Computed values

When RbCrSe$_{2}$ (space group R3m) is calculated with SCAN+rVV10, the largest single-site spin moment (m$_{max}$) is 3.135 μ_B.
We ran DFT (r2SCAN) on a neutral Co vacancy in CoNi2Sb (space group P4/mmm) (32-atom cell, from the pure elements) and found that its E$_{form}$ is 0.05 eV.
When a neutral missing O atom (next to 1 Mg and 3 Sn) in Mg$_{3}$Sn$_{2}$ZnO$_{6}$ (space group Pm) (24-atom cell, from the pure elements) is calculated with r2SCAN+D3(BJ), the E$_{form}$ is 4.31 eV.
We ran optB86b-vdW on TaNb$_{3}$Al$_{12}$ (space group P2/m) and found that its density of states N(E) averaged over approximately E$_{F}$ ± 0.4 eV is 0.174 states/eV per atom.
We ran DFT (r2SCAN) on a thin (001)-oriented layer of ScZrBi (about 8 Å thick (on the ordered crystal's own axes), with Hf for the outermost Sc) and found that its work function Φ is 3.52 eV.
When neutral antisite Si on the Zn sublattice (4-fold site) in Sr$_{2}$Zn$_{3}$Al$_{4}$Si (space group P$\bar{4}$m2) (30-atom cell, from the pure elements) is calculated with DFT (r2SCAN), the E$_{form}$ is 0.17 eV.
We ran DFT (r2SCAN) on the (010) surface plane of Pb$_{2}$SnS$_{3}$ (space group Pmmn) (18.6 Å film) and found that its electron affinity χ is 2.94 eV.
When a nanosheet of CdClI (space group P2$_{1}$/m) (3 layers) is calculated with PBEsol+D3, the ionisation energy is 6.39 eV.
When W$_{2}$Mo$_{2}$Co (space group P1) is calculated with DFT (PBEsol), the total magnetic moment per atom is 0.32 μB/atom.
We ran DFT (r2SCAN) on a neutral missing Ca atom in Ca$_{3}$NTe (space group Pm$\bar{3}$m) (40-atom cell, from the pure elements) and found that its E$_{form}$ is -0.29 eV.
When a neutral missing As atom (site 1 of 4) in Ga$_{3}$PAs$_{2}$ (space group P3m1) (36-atom cell) is calculated with hybrid DFT (HSE06), the calculated largest E$_{g}$ near the Fermi energy is 0.312 eV and the calculated highest occupied to lowest unoccupied eigenvalue gap is 0.000 eV.
We ran optB86b-vdW on the (001) surface plane of YZr$_{2}$N$_{3}$ (space group I4/mmm) (13.9 Å film) and found that its density of states N(E) averaged over approximately E$_{F}$ ± 0.2 eV is 0.274 states/eV per atom.
When the (110) surface of BaZnIn4 (space group Cmcm) (9.0 Å film) is calculated with DFT (PBEsol) (remark: doubtful), the density of states N(E) averaged over approximately E$_{F}$ ± 0.2 eV is 0.475 states/eV per atom.
We ran SG4 on Li$_{3}$TaNb$_{2}$Co$_{3}$Al$_{3}$ (space group Cc) and found that its atomic volume is 13.3 Å^3/atom.
When Fe$_{6}$Co$_{3}$PtNi$_{2}$ (space group P4/mmm) is calculated with DFT (PBEsol), the density of states N(E) averaged over approximately E$_{F}$ ± 0.4 eV is 0.998 states/eV per atom, the spin polarization around the Fermi energy is -52.96 %, the Voigt–Reuss–Hill shear modulus is 75.06 GPa, the E$_{Hill}$ is 201.4 GPa, the elastic stiffness constant C$_{11}$ is 308.0 GPa and the elastic stiffness constant C$_{12}$ is 113.4 GPa.
We ran HISS on a Cl-for-S substitution (site 3 of 3) in RbTlS$_{5}$ (space group Cm) (1 in 20) and found that its calculated largest E$_{g}$ near the Fermi energy is 1.562 eV, its calculated highest occupied to lowest unoccupied eigenvalue gap is 1.562 eV, its total spin moment m$_{s}$ of the cell is 1 μ_B and its largest single-site spin moment (m$_{max}$) is 0.231 μ_B.
When a neutral La interstitial in LaRuIrP2 (space group P4/nmm) (30-atom cell, from the pure elements) is calculated with DFT (PBEsol), the E$_{form}$ is 6.46 eV.
We ran HISS on Ca$_{2}$Zn$_{3}$GaGe$_{4}$ (space group C222) and found that its density of states N(E) averaged over approximately E$_{F}$ ± 0.4 eV is 0.159 states/eV per atom.
We ran r2SCAN+SOC on the (001) surface plane of TiWSi (space group Pnma) (8.0 Å film) and found that its work function Φ is 4.53 eV.
When Nb$_{5}$GaSn$_{2}$ (space group C2/c) is calculated with hybrid DFT (HSE06), the calculated E$_{g}$ is 0.00 eV. When Nb5GaSn2 (I4/mcm) is measured, the band gap is 0 eV (a metal, no gap).
When a Rh-for-Os substitution in CsRb$_{2}$OsO$_{4}$ (space group I$\bar{4}$m2) (1 in 4) is calculated with r2SCAN+D3(BJ) (remark: doubtful: the cells may differ in a second way, such as a distortion that only some of them made, so their differences needn't come from the stated change), the density of states N(E) averaged over approximately E$_{F}$ ± 0.4 eV is 0.228 states/eV per atom and the spin polarization around the Fermi energy is 44.72 %.
When a Rh-for-Si substitution in trimanganese silicide (space group Fm$\bar{3}$m) (6.25% Rh) is calculated with r2SCAN+rVV10 (remark: doubtful: the cells may be in different spin or electronic states, so their differences needn't come from the stated change), the density of states N(E) averaged over approximately E$_{F}$ ± 0.4 eV is 0.646 states/eV per atom, the spin polarization around the Fermi energy is 32.01 %, the total spin moment m$_{s}$ of the cell is 111.4 μ_B and the largest single-site spin moment (m$_{max}$) is 3.230 μ_B.
We ran DFT (PBEsol) on the (001) surface plane of SnGe$_{3}$ (space group Cmcm) (4.2 Å film, hydrogen-capped) and found that its γ (relative to bulk and molecular H$_{2}$) is 0.343 J/m2.
When the (001) surface plane of Pd$_{6}$Au$_{5}$In (space group Immm) (6.2 Å film) is calculated with hybrid DFT (HSE06) (remark: doubtful: it includes the strain energy of another functional's geometry), the surface energy is 1.19 J/m2.